First-principles data

Within M06-SX, the neutral V_{Hf} defect in chromium titanium hafnium nitride CrTiHfN3 in No. 156 (24-atom simulation cell) (remark: not the ground state; doubtful) is found to have a net spin magnetization integrated over the cell of 10 μ_B.
The Ti_{In} defect in thallium copper indium chloride TlCu2InCl6 in No. 148 (1 out of 4) was studied in hybrid DFT (HSE06) (remark: doubtful), where its calculated maximum gap around the Fermi energy equals 2.447 eV.
The neutral V_{S} defect in cobalt gold sulfide Co2AuS4 in No. 141 (28-atom simulation cell) was studied in hybrid DFT (HSE06), where its DOS within ~0.4 eV of E_F equals 0.225 states/eV per atom.
Within hybrid DFT (HSE06), the Pb_{Sb} defect (site 3 of 3) in platinum tin antimonide Pt2SnSb3 in No. 6 (Pb doping level: 8.33%) is found to have a DOS within ~0.4 eV of E_F of 0.231 states/eV per atom.
The neutral V_{O} defect (next to 2 Mg and 2 Zn) in magnesium cadmium zinc oxide MgCdZn2O4 in No. 25 (32-atom simulation cell, with respect to the elemental phases) was studied in DFT (PBEsol), where its E_f equals 4.72 eV.
Vanadium on the Zn site in chalcopyrite SnZnAs2 (1 out of 8) was studied in DFT (r2SCAN), where its net spin magnetization integrated over the cell equals 2.926 μ_B and its largest atomic spin magnetic moment equals 2.268 μ_B.
Measurements on Ba5Ta4O15 (P-3m1) find a band gap of 3.98 eV (powder, UV-vis diffuse reflectance). the barium tantalum oxide Ba5Ta4O15 in No. 164 was studied in HISS, where its calculated maximum gap around the Fermi energy equals 5.394 eV and its calculated E_LUMO − E_HOMO equals 5.394 eV.
A neutral N vacancy (site 6 of 6) in Sc2GaAl3N6 in P3m1 (48-atom cell) was studied in DFT (LDA), where its calculated maximum gap around the Fermi energy equals 0.432 eV and its calculated E_LUMO − E_HOMO equals 0.000 eV.
Within hybrid DFT (HSE06), the neutral O_{i} defect in TlGeVCl6 in No. 149 (27-atom simulation cell) is found to have a calculated E_LUMO − E_HOMO of 0.847 eV, a net spin magnetization integrated over the cell of 4 μ_B and a largest atomic spin magnetic moment of 1.749 μ_B.
A (111) slab of calcium magnesium nitride Ca6Mg2N in No. 225 (film thickness 17.7 Å) was studied in DFT (PBEsol), where its DOS within ~0.2 eV of E_F equals 0.898 states/eV per atom.
The P_{O} defect (next to 4 Y) in yttrium molybdenum oxide Y6MoO12 in No. 148 (1 out of 36) was studied in r²SCAN0, where its calculated E_LUMO − E_HOMO equals 1.925 eV, its net spin magnetization integrated over the cell equals 1 μ_B and its largest atomic spin magnetic moment equals 0.615 μ_B.
Within DFT (r2SCAN), Cu2AgNi3O6 in C2/m is found to have a volume per atom of 10.6 Å3/atom.
MgKSbBr5Cl in No. 1 was studied in PET-OMat-S (machine-learned potential), where its volume per atom equals 35.5 Å3/atom.
Within HISS, a (100) slab of Nb-W-Mo compound NbWMo2 in No. 71 (film thickness 9.5 Å) (remark: doubtful: it includes the strain energy of another functional's geometry) is found to have a surface energy of 4.00 J/m^2.
The (100) surface of Zr8Cu in I4/mmm (9.5 Å film) was studied in DFT (r2SCAN), where its mean nearest-neighbor separation equals 2.937 angstrom, its distance between the top and bottom atomic planes of the slab equals 7.664 angstrom and its shortest nearest-neighbor distance equals 2.654 angstrom.
A neutral Pd vacancy in ScPdGa4 in P21/m (24-atom cell) was studied in DFT (LDA), where its DOS within ~0.4 eV of E_F equals 0.357 states/eV per atom.
Within DFT (r2SCAN), a (100) slab of Ru-Co-Ni-Al compound Ru2CoNiAl4 in No. 139 (film thickness 6.2 Å) is found to have a work function φ of 4.88 eV.
Within r²SCAN+rVV10, FeCo4Ni7 in P-1 is found to have a net spin moment of 1.27 μB per atom.
The Se_{S} defect in yttrium tin sulfide Y5SnS4 in No. 87 (1 out of 12) was studied in optB88-vdW, where its DOS within ~0.4 eV of E_F equals 0.400 states/eV per atom.
Within hybrid DFT (HSE06), the Li_{Mg} defect in Mg-Pt-Ga compound MgPt2Ga in No. 139 (1 out of 8) is found to have a substitutional energy of -0.07 eV.
Within r²SCAN+SOC, the Mg-In-Ga compound Mg4In3Ga2 in No. 12 is found to have a DOS within ~0.4 eV of E_F of 0.354 states/eV per atom.
Within optB86b-vdW, a neutral O vacancy in Na2SO3 in P-3 (36-atom cell) is found to have a calculated maximum gap around the Fermi energy of 2.831 eV and a calculated E_LUMO − E_HOMO of 2.831 eV.
Within BEEF-vdW, the (001) ThPo2Br2 surface in No. 12 (film thickness 20.2 Å) (remark: doubtful: it includes the strain energy of another functional's geometry) is found to have a surface energy of 0.08 J/m^2.
the barium gold arsenide Ba2AuAs in No. 71 was studied in PET-OMat-S+D3(BJ) (machine-learned potential), where its G_VRH equals 20.88 GPa, its Young's modulus E in the Hill approximation equals 52.88 GPa, its Poisson's ratio (Voigt–Reuss–Hill average) equals 0.267, its longitudinal wave speed c_L in a polycrystal equals 3.004 km s⁻¹, its shear sound speed (polycrystalline) equals 1.695 km s⁻¹ and its elastic Debye temperature θ_D equals 178.2 K.
LaIrCoO6 in P312 was studied in DFT (r2SCAN), where its DOS within ~0.2 eV of E_F equals 0.147 states/eV per atom, its spin polarization around the Fermi energy equals 0.11 % and its largest atomic spin magnetic moment equals 1.140 μ_B.
Within SOGGA, Cl substituting for Se (6-fold site) in K2PbZrSe4 in P2/m (1 in 16) is found to have a net spin magnetization integrated over the cell of 0.999 μ_B and a largest atomic spin magnetic moment of 0.245 μ_B.
Within r²SCAN+rVV10, Ge in No. 96 is found to have a calculated maximum gap around the Fermi energy of 0.695 eV and a calculated E_LUMO − E_HOMO of 0.695 eV.
Within HISS, B substituting for Be in BeCN2 in I-42d (1 in 12) is found to have a calculated maximum gap around the Fermi energy of 4.674 eV, a calculated E_LUMO − E_HOMO of 0.179 eV, a net spin magnetization integrated over the cell of 1 μ_B and a largest atomic spin magnetic moment of 0.079 μ_B.
Within DFT (r2SCAN), W substituting for Cu in delafossite CuInO2 in R-3m (1 in 7) (remark: doubtful: the moment doesn't fit the electron count, so bands are partly filled on this k-mesh) is found to have a net spin magnetization integrated over the cell of 1.104 μ_B and a largest atomic spin magnetic moment of 0.367 μ_B.
A thin (001)-oriented layer of Ti-Mo-Al compound TiMoAl4 (~12 Å thick ({001} of the parent tetragonal lattice)) was studied in DFT (LDA), where its DOS within ~0.2 eV of E_F equals 0.627 states/eV per atom and its largest atomic spin magnetic moment equals 0.000 μ_B.
The neutral V_{Ti} defect in tantalum tungsten titanium carbide Ta3WTi2C6 in No. 2 (24-atom simulation cell, with respect to the elemental phases) was studied in DFT (r2SCAN), where its E_f equals 5.72 eV.
the cesium calcium iodide Cs2CaI4 in No. 139 was studied in DFT (r2SCAN), where its volume per atom equals 51.9 Å3/atom.